Band gap, by material and method

### La2CdO2Se2 (P42/nmc)
| source | value | notes |
|---|---|---|
| r²SCAN | 2.57 eV | calculated |
| DD-r2SCANH with spin-orbit coupling | 3.43 eV | calculated |
| HSE06 | 3.03 eV | calculated |
| r2SCAN+rVV10 | 2.60 eV | calculated |
| PBE | 1.97 eV | calculated |
| experiment | 3.3 eV | tetragonal, approximate |

### beta-MgMoO4
| source | value | notes |
|---|---|---|
| PBE | 3.70 eV | calculated |
| GW (G₀W₀@r2SCAN) | 6.50 eV | calculated |
| PBE0 | 6.17 eV | calculated |
| mBJ | 4.48 eV | calculated |
| r²SCAN | 4.11 eV | calculated |
| experiment | 4.97 eV | single crystal, optical absorption edge |

### U (Im-3m)
| source | value | notes |
|---|---|---|
| PBEsol+SOC | 0.00 eV | calculated |
| PBEsol | 0.00 eV | calculated |
| r²SCAN | 0.00 eV | calculated |
| HSE06 | 0.00 eV | calculated |
| LDA | 0.00 eV | calculated |
| experiment | 0 eV | γ (bcc), a metal, no gap |

### WS2 (R3m)
| source | value | notes |
|---|---|---|
| rSCAN | 1.01 eV | calculated |
| GW (G₀W₀@PBE) | 1.30 eV | calculated |
| LDA | 0.88 eV | calculated |
| HSE06 | 1.47 eV | calculated |
| HSE06+D3 | 1.32 eV | calculated |
| experiment | 2.07 eV | optical gap, 3R |